DFT results

formula; space group; experiment; theory; result
CuNbO₃; P2₁/c; CuNbO3 (C2/m): volume = 13.54 Å³/atom (diffraction); r2SCAN; average volume per atom 11 A^3/atom
Sc₇NBr₁₂; R3̄; -; HSE06; calculated smallest direct gap 0.52 eV
ZrSi₂; Fddd; -; r2SCAN; "EFG V_zz (Zr) 2.96 ×10²¹ V/m²; η of the EFG at Zr 0.42; absolute value of the nuclear quadrupole coupling constant of zirconium 12.6 MHz; Zr NQR frequency ν_NQR (highest line) 3.66 MHz; EFG V_zz (Si) -4.04 ×10²¹ V/m²; η of the EFG at Si 0.24"
KIr(PO₄)₂; C2/m; -; r2SCAN; "a-axis electron effective mass 1.8 m0; effective mass of electrons along the crystallographic b axis 4.3 m0"